DFT results

MgBi2O6 [P4_2/mnm], substitutional arsenic impurity at the bismuth site (As_{Bi}), x_As = 6.25% by HSE06 → calculated maximum gap around the Fermi energy 1.187 eV, calculated highest occupied to lowest unoccupied eigenvalue gap 1.187 eV; vs measured: undoped MgBi2O6 (trirutile, P42/mnm): band gap = 1.66 eV (powder, UV-Vis diffuse reflectance)
NaVO2F2 [P21] by HSE06 → calculated maximum gap around the Fermi energy 3.866 eV, calculated highest occupied to lowest unoccupied eigenvalue gap 3.866 eV